{"formula": "hexagonal NbW3Se8", "sg": "P-6m2, no. 187", "xc": "GFN1-xTB (tight binding)", "volume [Å³ per atom]": 18.6}
{"formula": "SnSSe", "sg": "P-3m1", "case": "+0.5% biaxial strain in the (0001) plane", "xc": "r2SCAN+rVV10", "electron effective mass [electron masses]": 0.32}
{"formula": "orthorhombic WMo3Te8", "sg": "Pmm2, no. 25", "case": "uniaxially strained by -0.5% along [100]", "xc": "rev-vdW-DF2", "lattice constant a [Å]": 3.517, "lattice constant b [Å]": 14.09, "lattice constant c [Å]": 6.130, "density [g/cm³]": 8.161, "mean distance to the nearest neighbour [Å]": 2.730, "shortest distance from Te to its first shell of neighbours [Å]": 2.729}
{"formula": "monoclinic Mo2S3Se", "sg": "C2/m, no. 12", "case": "+1.6% equibiaxial strain in (100), other strain components zero", "xc": "PBE+D3(BJ)", "remark": "doubtful", "electron effective mass [electron masses]": 0.65}
{"formula": "rhombohedral Cs3LuI3Br3", "sg": "R3m, no. 160", "case": "at a pressure of 1 GPa", "xc": "GGA-PBEsol", "electron effective mass [electron masses]": 0.38}
{"formula": "PbHgTe2", "sg": "R3m", "case": "+3.6% biaxial strain in the (0001) plane", "xc": "DFT-LDA", "hole mass (harmonic mean over directions) [m_e]": 0.445}
{"formula": "hexagonal LaMn2Li3", "sg": "P6/mmm, no. 191", "case": "uniaxially strained by -1.2% along [1-100]", "xc": "GGA-PBEsol", "lattice constant a [Å]": 5.130, "lattice constant c [Å]": 4.879, "density [g/cm³]": 3.993, "mean distance to the nearest neighbour [Å]": 2.724, "shortest distance from La to its first shell of neighbours [Å]": 2.967, "longest distance from La to its first shell of neighbours [Å]": 2.978}
{"formula": "Be3MgO4", "sg": "I-42m", "xc": "PBEsol+U", "volume [Å³ per atom]": 8.0}
{"formula": "CaF2", "sg": "Fm-3m", "xc": "GGA-PBEsol", "static dielectric constant": 7.8, "observed": "static permittivity 6.81 (fluorite, at 1 MHz)"}
{"formula": "tetragonal Ba2ZrTiO6", "sg": "P4/mmm, no. 123", "case": "+4.5% uniaxial deformation along [001], cell otherwise fixed", "xc": "PET-OMat-S+D3(BJ) (machine-learned potential)", "energy relative to the unstrained cell [meV/atom]": 13.36, "uniaxial stress, positive in tension [GPa]": 5.439}
{"formula": "Rb4CoGe2O7", "sg": "P-1", "xc": "PBE+U", "formation energy [eV per atom]": -1.94}
{"formula": "TaWSe4", "case": "ultrathin sheet", "xc": "RPBE", "density of states within about 0.2 eV of the Fermi level [states/eV per atom]": 0.527}
{"formula": "LaSc2AlO6", "sg": "R32", "xc": "GGA-PBE", "computed band gap [eV]": 3.58}
{"formula": "rhombohedral SrAl2NbO6", "sg": "R32, no. 155", "xc": "GGA-PBEsol", "volume [Å³ per atom]": 10.1}
{"formula": "macedonite (PTO)", "case": "+2.4% equibiaxial strain in (001), other strain components zero", "xc": "GGA-PBEsol", "energy relative to the unstrained cell [meV/atom]": 13.89, "mean in-plane stress, positive in tension [GPa]": 7.311}
{"formula": "CdZn5S5Se", "sg": "P3m1", "xc": "HSE06@PBE", "computed smallest direct gap [eV]": 2.184}
{"formula": "cubic Mn3RhN", "sg": "Pm-3m, no. 221", "xc": "r²SCAN", "volume [Å³ per atom]": 10.3}
{"formula": "tetragonal lithium orthoantimonate", "sg": "I4/mmm, no. 139", "case": "+1.6% (001) biaxial strain", "xc": "DFT-LDA", "computed smallest direct gap [eV]": 2.112}
{"formula": "orthorhombic lead(II) bromide", "sg": "Pnma, no. 62", "case": "uniaxially strained by -2% along [100]", "xc": "r2SCAN+rVV10", "energy relative to the unstrained cell [meV/atom]": 1.077, "uniaxial stress, positive in tension [GPa]": -0.426}
{"formula": "cubic perovskite BaNbO3", "sg": "Pm-3m", "xc": "MACE-MPA-0 (machine-learned potential)", "longitudinal speed of sound in a polycrystal [km/s]": 6.240, "transverse speed of sound in a polycrystal [km/s]": 3.326, "elastic Debye temperature [K]": 455.8}
{"formula": "rhombohedral Cs6OBr4", "sg": "R-3c, no. 167", "xc": "MACE-MPA-0 (machine-learned potential)", "volume [Å³ per atom]": 45.4}
{"formula": "orthorhombic Co2NiPAs2", "sg": "Cmc21, no. 36", "xc": "GGA-PBE", "lattice constant a [Å]": 10.33, "lattice constant b [Å]": 6.023, "lattice constant c [Å]": 5.128}
{"formula": "wurtzite MgO", "sg": "P63mc", "xc": "GGA-PBE", "lattice constant a [Å]": 3.312, "lattice constant c [Å]": 5.112, "density [g/cm³]": 2.756, "mean distance to the nearest neighbour [Å]": 1.990, "observed": "MgO (periclase, Fm-3m): density 3.6 g/cm³ (specific gravity)"}
{"formula": "Ba2FeNbO6", "sg": "P4/mmm", "case": "no spin", "xc": "r²SCAN", "remark": "doubtful", "density of states within about 0.4 eV of the Fermi level [states/eV per atom]": 0.416}
{"formula": "TlReS4", "sg": "I41/amd", "case": "at 2 GPa", "xc": "GGA-PBE", "remark": "doubtful", "electron effective mass [electron masses]": 0.63}
{"formula": "orthorhombic SrAg2Hg", "sg": "Cmcm, no. 63", "case": "uniaxially strained by +1.2% along [001]", "xc": "GGA-PBE", "density of states within about 0.2 eV of the Fermi level [states/eV per atom]": 0.410, "energy relative to the unstrained cell [meV/atom]": 0.357, "uniaxial stress, positive in tension [GPa]": 0.330}
{"formula": "cubic neodymium orthoferrite", "sg": "Pm-3m, no. 221", "xc": "PET-OMat-S (machine-learned potential)", "remark": "not the ground state", "volume [Å³ per atom]": 12.1, "observed": "NdFeO3 (Pnma): volume 11.82 Å³/atom (293 K, diffraction)"}
{"formula": "Co2GeSi", "sg": "P4/mmm", "case": "at 8 GPa", "xc": "GGA-PBE", "lattice constant a [Å]": 2.734, "lattice constant c [Å]": 6.034, "density [g/cm³]": 8.046, "mean distance to the nearest neighbour [Å]": 2.409, "mean distance from the Co site to its 12 nearest neighbours [Å]": 2.547}
{"formula": "orthorhombic KLaHf2O6", "sg": "Pmm2, no. 25", "xc": "PBE+U", "electron effective mass [electron masses]": 0.60}
{"formula": "tetragonal FePd3Cu3Al", "sg": "P-4m2, no. 115", "case": "+2.4% (001) biaxial strain", "xc": "r2SCAN+rVV10", "magnetic moment [μB per atom]": 0.49}
{"formula": "orthorhombic VOSe", "sg": "Cmmm, no. 65", "xc": "GGA-PBE", "density of states within about 0.2 eV of the Fermi level [states/eV per atom]": 0.426, "spin polarisation near the Fermi level [%]": 76.54, "largest spin moment on one atom [μB]": 1.413}
{"formula": "triclinic SnGeSi2O8", "sg": "P1, no. 1", "case": "+0.5% (001) biaxial strain", "xc": "DFT-LDA", "hole mass (harmonic mean over directions) [m_e]": 2.524, "energy relative to the unstrained cell [meV/atom]": 0.101, "mean in-plane stress, positive in tension [GPa]": 0.237}